formula  space group  system  theory  remark  result  measured
AlIn2N2As  Imm2, No. 44  -  r²SCAN  -  ΔHf -0.38 eV per atom  -
fergusonite yttrium orthoniobate  -  substitutional indium on the yttrium site (In_Y), 1/4 substitution  PBEsol  -  theoretical maximum gap around the Fermi energy 3.137 eV; theoretical electronic gap between occupied and empty levels 3.137 eV  undoped YNbO4 (monoclinic fergusonite, C2/c): band gap = 4.55 eV (powder, UV-vis diffuse reflectance)
TiRu3Al2  Cmmm  (010) surface, 6.3 Å film  HSE06  -  work function φ 4.70 eV  -
InSbSe3  P3m1, No. 156  nanosheet, number of layers: 3  rVV10  doubtful  ionization potential (IP) 5.00 eV  -
AlGa2P3  Cc, No. 9  (010) surface plane, t_film = 5.8 Å  TASK  -  EA 4.57 eV  -
Sr2Pb  Pnma  (001) surface, 15.1 Å film  r²SCAN  -  γ_surf 0.55 J/m^2  -
TiRhAs  F-43m  (110) surface, 10.3 Å film  HSE06  -  theoretical Eg^dir 0.546 eV  -
Al5Mn  P-62m, No. 189  -  PBEsol+DMFT  -  maximum long-time d-shell magnetic moment in the paramagnetic phase 0.401 Bohr magnetons; max. d-shell μ_inst 2.045 Bohr magnetons  -
Ti5Si  Cmmm, No. 65  (100) surface plane, t_film = 9.8 Å  r2SCAN+rVV10  -  γ_surf 2.04 J/m^2  -
AlScGa2In4O12  P1, No. 1  -  MACE-MPA-0 (machine-learned potential)  -  mean atomic volume 12.6 Å^3/atom  -
double perovskite WCoBa2O6  -  substitutional nitrogen on the oxygen site (N_O), dopant: N, 16.7%  r²SCAN  -  electronic DOS in a window of about ±0.4 eV centered on the Fermi energy 0.152 states/eV per atom; degree of spin polarisation around EF -23.45 %; total spin moment per cell 3.773 Bohr magnetons; maximum local spin moment 2.830 Bohr magnetons  -
Ni5Mg3O8  R-3m, No. 166  substitutional chromium on the nickel site (Cr_Ni) (site 1 of 3), 1/10 substitution  r²SCAN  not the ground state  theoretical maximum gap around the Fermi energy 1.541 eV; theoretical electronic gap between occupied and empty levels 0.000 eV  -
Ti3WO8  Pmm2, No. 25  neutral oxygen vacancy (V_O) (site 1 of 6), supercell of 24 atoms  r²SCAN  -  average outward relaxation of the first-neighbor shell around the defect -0.401 angstrom; greatest distance moved by any host atom 0.683 angstrom  -
AgNaN2O4  Fdd2, No. 43  neutral oxygen vacancy (V_O) (3-fold site), supercell of 32 atoms  r²SCAN  -  total spin moment per cell 2 Bohr magnetons  -
Pd2SbTe3  P-3, No. 147  substitutional niobium on the antimony site (Nb_Sb), 1/6 substitution  HSE06  -  energy of substitution 1.52 eV  -
Hf3Co4Ge4  Immm  neutral Co-on-Hf antisite (12-fold site), 33-atom cell  r²SCAN  -  electronic DOS in a window of about ±0.4 eV centered on the Fermi energy 0.579 states/eV per atom; degree of spin polarisation around EF -21.42 %; total spin moment per cell 11.78 Bohr magnetons; maximum local spin moment 1.870 Bohr magnetons  -
Al2Fe8Si  C2/m, No. 12  (001) surface plane, t_film = 15.8 Å  PBEsol+DMFT  -  maximum long-time d-shell magnetic moment in the paramagnetic phase 2.292 Bohr magnetons; max. d-shell μ_inst 2.580 Bohr magnetons  -
W2CuSrO8  P-1, No. 2  -  PBEsol  -  maximum local spin moment 0.597 Bohr magnetons  -
LiSrHTa2O7  Ama2, No. 40  substitutional ruthenium on the tantalum site (Ru_Ta) (6-fold site), dopant: Ru, 12.5%  r²SCAN  -  unit-cell edge length a 5.538 angstrom; lattice parameter b 5.505 angstrom; length of lattice vector c 18.75 angstrom; mean distance between the dopant and its 6 nearest neighbours 1.941 angstrom; lattice volume change on a per-atom basis -0.827 %  -
PdNbGe  P-62m, No. 189  neutral germanium vacancy (V_Ge) (next to 6 Nb and 3 Pd), supercell size: 27 atoms, reference: pure elements  HSE06  doubtful: it includes the strain energy of another functional's geometry  formation enthalpy 3.13 eV  -
Li2IrSi3  P63/mmc  neutral N interstitial, 36-atom cell  r2SCAN+rVV10  -  electronic DOS in a window of about ±0.4 eV centered on the Fermi energy 0.249 states/eV per atom  -
Au2Mg4Ca  P42/mnm, No. 136  neutral magnesium vacancy (V_Mg), supercell of 28 atoms  r²SCAN  -  electronic DOS in a window of about ±0.4 eV centered on the Fermi energy 0.392 states/eV per atom  -
Sc2CuNi5Ge  Cm  -  SevenNet-0 (machine-learned potential)  -  bulk modulus B0 139 GPa  -
Au3Pt2Ba  P6/mmm, No. 191  neutral platinum vacancy (V_Pt), supercell size: 36 atoms, reference: pure elements  PET-OMAD-S (machine-learned potential)  -  formation enthalpy 0.47 eV  -